Computed values

Measurements on unstrained In0.6Ga0.4As (alloy, F-43m) find a highest zone-centre phonon of 255 cm⁻¹ (far-infrared reflectivity). With SevenNet-l3i5 (machine-learned potential), we obtain for rhombohedral As₅Ga₂In₃ (space group No. 160) ((0001) in-plane biaxial strain of +1.5%) (remark: without LO-TO splitting) a highest-frequency Γ mode without LO–TO splitting of 223 1/cm.